Simulation summary

At the DFT (r2SCAN) level, Ca2V2O7 (space group P-1) shows a r²SCAN energy gap without spin-orbit interaction of 3.23 eV. Experiment gives it a band gap of 2.67 eV (powder, UV-visible absorption edge).

According to r2SCAN with spin–orbit coupling, Cs6SI2Cl2 (space group C2/m) has a valence-band spin splitting Δv of 0.00 meV, a spin-splitting parameter α of the valence band of 0.00 eV Å, a SOC-induced conduction-band spin splitting of 0.00 meV and a SOC-induced spin-splitting parameter α (conduction band) of 0.00 eV Å.

At the DFT (r2SCAN) level, VNi7Sb2As2 (space group I4/mmm) shows a density of states at the Fermi level with spin-orbit coupling of 0.57 per eV per atom.

At the DFT (r2SCAN) level, Ca5MgIn4 (space group P4/mmm) shows an average Bader volume per Ca atom of 16.1 Å^3, an average Bader volume per Mg atom of 38.7 Å^3 and an average Bader volume per In atom of 42.3 Å^3.

According to r2SCAN+rVV10, K3SmAc2S6 (space group C2/m) has an E_f of -2.2 eV per atom.

According to DFT (r2SCAN), NaClO2 (space group C2/c) has a VB1–VB2 splitting of 0.19 eV.

At the DFT (r2SCAN) level, ZrIrSi2 (space group Cmcm) shows a bare Drude plasma energy of 4.23 eV, a lowest bare plasma energy over all polarisations of 2.98 eV, a lowest plasmon excitation energy of 20.00 eV, a solar energy absorption of an opaque layer of 42 %, a visible light transmission (VLT) through a 10 nm film of 28 % and a spectral width of the hyperbolic regime of 0.00 eV.

At the DFT (r2SCAN) level, BaAg8As4 (space group I4/m) shows a minimum silver–arsenic bond distance d_min of 2.65 Å and a minimum barium–arsenic bond distance d_min of 3.57 Å.